Within DFT-r2SCAN, cubic Cl6Cs2NaTi in Fm-3m (at a pressure of 6 GPa) is found to have a lattice constant a of 9.859 Å, a density of 3.808 g/cm³, a mean distance to the nearest neighbour of 2.613 Å, a shortest distance from Ti to its first shell of neighbours of 2.372 Å, a longest distance from Ti to its first shell of neighbours of 2.372 Å and a change in volume of -14.88 %. In the lab, Cl6Cs2NaTi (Fm-3m) at ambient pressure shows a = 10.394 Å (X-ray powder diffraction).

MnP-type AsRh (+1.6% [001] uniaxial strain) was studied in DFT-r2SCAN, where its lattice constant a equals 5.652 Å, its lattice constant b equals 3.593 Å, its lattice constant c equals 6.190 Å, its density equals 9.396 g/cm³, its mean distance to the nearest neighbour equals 2.425 Å and its shortest distance from As to its first shell of neighbours equals 2.425 Å. Experimentally, AsRh (Pnma) has a = 5.65, b = 3.6, c = 6.06 Å (on the paper's own axes). Experimentally, unstrained AsRh (cherepanovite, Pnma) has a density of 9.72 g/cm³ (natural mineral with minor Ru, Pt, Ni, calculated from X-ray cell).

Within r2SCAN+D3(BJ), monoclinic C2N4O4S3 in C2/c (at a pressure of 4.5 GPa) is found to have a lattice constant a of 12.68 Å, a lattice constant b of 8.025 Å, a lattice constant c of 7.767 Å, a density of 2.467 g/cm³, a mean distance to the nearest neighbour of 1.376 Å and a shortest distance from S to its first shell of neighbours of 1.557 Å. When C2N4O4S3 (C2/c) is measured, b = 8.436 Å (single crystal, 293 K, single-crystal X-ray diffraction, on the paper's own axes).

rhombohedral Al3As6Ga4Sb in R3m was studied in DFT-HSE06, where its lattice constant a equals 4.064 Å, its lattice constant c equals 69.74 Å, its density equals 4.650 g/cm³, its mean distance to the nearest neighbour equals 2.470 Å, its shortest distance from As to its first shell of neighbours equals 2.455 Å and its longest distance from As to its first shell of neighbours equals 2.481 Å.

Zr3Se2 in I4/mmm (at 4.5 GPa) was studied in r2SCAN+D3(BJ), where its lattice constant a equals 3.593 Å, its lattice constant c equals 15.71 Å, its density equals 7.069 g/cm³, its mean distance to the nearest neighbour equals 2.721 Å, its shortest distance from Se to its first shell of neighbours equals 2.705 Å and its longest distance from Se to its first shell of neighbours equals 2.784 Å.

Within r2SCAN+D3(BJ), triclinic C8H6N2O2Te4 in P-1 ((010) biaxial strain, ε = -1%) is found to have a lattice constant a of 4.145 Å, a lattice constant b of 6.882 Å, a lattice constant c of 11.59 Å, a density of 3.524 g/cm³, a mean distance to the nearest neighbour of 1.364 Å and a shortest distance from H to its first shell of neighbours of 1.086 Å.

trigonal Co5Ge in P-3m1 (at a pressure of 2.5 GPa) was studied in DFT-r2SCAN, where its lattice constant a equals 3.982 Å, its lattice constant c equals 4.890 Å, its density equals 9.084 g/cm³, its mean distance to the nearest neighbour equals 2.412 Å, its shortest distance from Ge to its first shell of neighbours equals 2.434 Å and its longest distance from Ge to its first shell of neighbours equals 2.445 Å.

Within DFT-r2SCAN, ZrTi2Si2 in P4/mbm (-3% uniaxial strain along [001]) is found to have a lattice constant a of 6.982 Å, a lattice constant c of 3.289 Å, a density of 5.036 g/cm³, a mean distance to the nearest neighbour of 2.566 Å, a shortest distance from Zr to its first shell of neighbours of 2.772 Å and a longest distance from Zr to its first shell of neighbours of 3.289 Å.

rhombohedral GaIn2N5Sc2 in R3m (at a pressure of 20 GPa) was studied in DFT-PBEsol, where its lattice constant a equals 3.118 Å, its lattice constant c equals 37.38 Å, its density equals 7.272 g/cm³ and its mean distance to the nearest neighbour equals 2.169 Å.

orthorhombic Al4Cu2Rh in Cmmm ((001) biaxial strain, ε = +2%) was studied in DFT-r2SCAN, where its lattice constant a equals 6.200 Å, its lattice constant b equals 8.255 Å, its lattice constant c equals 3.992 Å, its density equals 5.492 g/cm³, its mean distance to the nearest neighbour equals 2.549 Å and its shortest distance from Cu to its first shell of neighbours equals 2.529 Å.

Within DFT-r2SCAN, Hf6Co4Cu5Au in Amm2 (at 4 GPa) is found to have a lattice constant a of 6.302 Å, a lattice constant b of 11.57 Å, a lattice constant c of 6.629 Å, a density of 12.52 g/cm³, a mean distance to the nearest neighbour of 2.541 Å and a shortest distance from Cu to its first shell of neighbours of 2.549 Å.

trigonal Hf4S7Se3Sn in P3m1 was studied in HSE06+D3, where its lattice constant a equals 3.663 Å, its lattice constant c equals 30.68 Å, its density equals 6.027 g/cm³, its mean distance to the nearest neighbour equals 2.565 Å, its shortest distance from Se to its first shell of neighbours equals 2.655 Å and its longest distance from Se to its first shell of neighbours equals 2.655 Å.

rhombohedral B2CoO6Sn in R-3 was studied in DFT-r2SCAN, where its lattice constant a equals 4.732 Å, its lattice constant c equals 14.88 Å, its density equals 5.098 g/cm³ and its mean distance to the nearest neighbour equals 1.521 Å. As measured, B2CoO6Sn (R-3) has a = 4.723, c = 14.911 Å (300 K, powder X-ray diffraction).

Within DFT-r2SCAN, monoclinic As3Bi3Nb4Ta2 in Cm ((100) biaxial strain, ε = +1.5%) is found to have a lattice constant a of 12.72 Å, a lattice constant b of 3.662 Å, a lattice constant c of 11.05 Å, a density of 10.68 g/cm³, a mean distance to the nearest neighbour of 2.701 Å and a shortest distance from Nb to its first shell of neighbours of 2.619 Å.

Within DFT-r2SCAN, orthorhombic In5P2Sb3 in Immm is found to have a lattice constant a of 3.999 Å, a lattice constant b of 5.839 Å, a lattice constant c of 21.60 Å, a density of 6.593 g/cm³ and a mean distance to the nearest neighbour of 2.830 Å.

Within DFT-r2SCAN, trigonal Pd2Zn3 in P-3m1 ((0001) biaxial strain, ε = +2%) is found to have a lattice constant a of 4.308 Å, a lattice constant c of 5.081 Å, a density of 8.316 g/cm³, a mean distance to the nearest neighbour of 2.530 Å, a shortest distance from Zn to its first shell of neighbours of 2.510 Å and a longest distance from Zn to its first shell of neighbours of 3.059 Å.

rhombohedral Pb4Sn3Te7 in R3m ((0001) biaxial strain, ε = -1.2%) was studied in DFT-r2SCAN, where its lattice constant a equals 4.511 Å, its lattice constant c equals 79.49 Å, its density equals 7.390 g/cm³, its mean distance to the nearest neighbour equals 3.207 Å, its shortest distance from Pb to its first shell of neighbours equals 3.239 Å and its longest distance from Pb to its first shell of neighbours equals 3.259 Å.

rhombohedral Cr3Hf2N7Ti2 in R3m (at a pressure of 3 GPa) was studied in DFT-PBEsol, where its lattice constant a equals 3.048 Å, its lattice constant c equals 49.13 Å, its density equals 8.907 g/cm³, its mean distance to the nearest neighbour equals 2.090 Å, its shortest distance from Cr to its first shell of neighbours equals 2.044 Å and its longest distance from Cr to its first shell of neighbours equals 2.092 Å.

cubic CaCoZn3 in Pm-3m (at a pressure of 15 GPa) was studied in DFT-PBEsol, where its lattice constant a equals 4.317 Å, its density equals 6.091 g/cm³, its mean distance to the nearest neighbour equals 2.337 Å and its mean distance from the Ca site to its 12 nearest neighbours equals 3.053 Å.

Within DFT-HSE06, tetragonal AlAsHf2Ni2 in I-42d (-1% [001] uniaxial strain) is found to have a lattice constant a of 5.852 Å, a lattice constant c of 11.62 Å, a density of 9.614 g/cm³, a mean distance to the nearest neighbour of 2.521 Å, a shortest distance from As to its first shell of neighbours of 2.512 Å and a longest distance from As to its first shell of neighbours of 2.512 Å.

Within HSE06+D3, monoclinic HfS3 in P21/m (+1.5% [100] uniaxial strain) is found to have a lattice constant a of 5.155 Å, a lattice constant b of 3.571 Å, a lattice constant c of 9.103 Å, a density of 5.483 g/cm³, a mean distance to the nearest neighbour of 2.311 Å and a shortest distance from S to its first shell of neighbours of 2.056 Å. Measurements on HfS3 (monoclinic ZrSe3-type, P21/m) find a = 5.114, b = 3.608, c = 8.974 Å (powder XRD, on the paper's own axes). Measurements on unstrained HfS3 (P21/m) find a density of 5.7 g/cm³.

Within DFT-r2SCAN, rhombohedral Al3As6In4N in R3m is found to have a lattice constant a of 4.076 Å, a lattice constant c of 70.22 Å, a density of 4.948 g/cm³, a mean distance to the nearest neighbour of 2.436 Å, a shortest distance from As to its first shell of neighbours of 2.434 Å and a longest distance from As to its first shell of neighbours of 2.657 Å.

Within DFT-r2SCAN, D024 Pt3Ti in P63/mmc ((0001) biaxial strain, ε = +1%) is found to have a lattice constant a of 5.612 Å, a lattice constant c of 8.977 Å, a density of 17.18 g/cm³, a mean distance to the nearest neighbour of 2.768 Å, a shortest distance from Pt to its first shell of neighbours of 2.768 Å and a longest distance from Pt to its first shell of neighbours of 2.807 Å. Experimentally, unstrained Pt3Ti (D0_24, Ni3Ti type, P63/mmc) has a = 5.52, c = 9.029 Å.

Within DFT-r2SCAN, Ruddlesden–Popper O7Sr3V2 in I4/mmm (at a pressure of 1.5 GPa) is found to have a lattice constant a of 3.838 Å, a lattice constant c of 20.09 Å, a density of 5.351 g/cm³, a mean distance to the nearest neighbour of 2.083 Å, a shortest distance from Sr to its first shell of neighbours of 2.485 Å and a longest distance from Sr to its first shell of neighbours of 2.719 Å. As measured, O7Sr3V2 (I4/mmm) at ambient pressure has a = 3.839, c = 20.262 Å (single crystal, single-crystal diffraction).

orthorhombic Cd2PbSe2Te in Immm was studied in DFT-r2SCAN, where its lattice constant a equals 4.173 Å, its lattice constant b equals 6.218 Å, its lattice constant c equals 12.53 Å, its density equals 7.328 g/cm³ and its mean distance to the nearest neighbour equals 2.863 Å.

monoclinic AlN4Sc2Y in C2/m was studied in DFT-r2SCAN, where its lattice constant a equals 10.58 Å, its lattice constant b equals 3.188 Å, its lattice constant c equals 5.576 Å, its density equals 4.689 g/cm³, its mean distance to the nearest neighbour equals 2.198 Å and its β of the conventional cell equals 99.59 °.

Within DFT-HSE06, fluorite CaF2 (-0.5% [111] uniaxial strain) is found to have a lattice constant a of 5.465 Å, a density of 3.178 g/cm³, a mean distance to the nearest neighbour of 2.358 Å, a shortest distance from Ca to its first shell of neighbours of 2.358 Å, a longest distance from Ca to its first shell of neighbours of 2.369 Å and a mean transverse strain of 0.164 %. As measured, unstrained CaF2 (CaF2 type, Fm-3m) has a density of 3.18 g/cm³. As measured, unstrained CaF2 (Fm-3m) has a = 5.463 Å.

Co2NiAl4 in R-3m was studied in DFT-r2SCAN, where its lattice constant a equals 4.004 Å, its lattice constant c equals 19.22 Å, its density equals 5.311 g/cm³ and its mean distance to the nearest neighbour equals 2.404 Å.

Within DFT-r2SCAN, tetragonal PSiTi in P4/nmm (+1.5% [110] uniaxial strain) is found to have a lattice constant a of 3.410 Å, a lattice constant c of 7.690 Å, a density of 3.971 g/cm³, a mean distance to the nearest neighbour of 2.497 Å, a shortest distance from Si to its first shell of neighbours of 2.392 Å and a longest distance from Si to its first shell of neighbours of 2.695 Å.

Pd6NiGa in P4/mmm was studied in DFT-r2SCAN, where its lattice constant a equals 5.454 Å, its lattice constant c equals 3.844 Å, its density equals 11.14 g/cm³ and its mean distance to the nearest neighbour equals 2.718 Å.

Within DFT-r2SCAN, Ti2SiMoC4 in P3m1 is found to have a lattice constant a of 3.231 Å, a lattice constant c of 21.84 Å, a density of 4.504 g/cm³, a mean distance to the nearest neighbour of 1.969 Å, a shortest distance from Mo to its first shell of neighbours of 1.947 Å and a longest distance from Mo to its first shell of neighbours of 2.074 Å.

rhombohedral BrCsF6 in R-3m (+3% [0001] uniaxial strain) was studied in DFT-HSE06, where its lattice constant a equals 5.812 Å, its lattice constant c equals 16.53 Å, its density equals 3.367 g/cm³, its mean distance to the nearest neighbour equals 2.050 Å, its shortest distance from Cs to its first shell of neighbours equals 3.355 Å and its longest distance from Cs to its first shell of neighbours equals 3.355 Å.